| Formula | Symmetry | Theory | Mean atomic volume [Å³ per atom] | experiment |
|---|---|---|---|---|
| NaICl₆ | #15 | r²SCAN+rVV10 | 27.2 | - |
| PdF3 | R-3c | r2SCAN meta-GGA | 12.9 | volume 12.78 Å³/atom (diffraction) |
| GaCs₂Br₅ | #107 | r²SCAN+rVV10 | 38.0 | - |
| SnZnP₂O₇ | #2 | r2SCAN meta-GGA | 12.5 | - |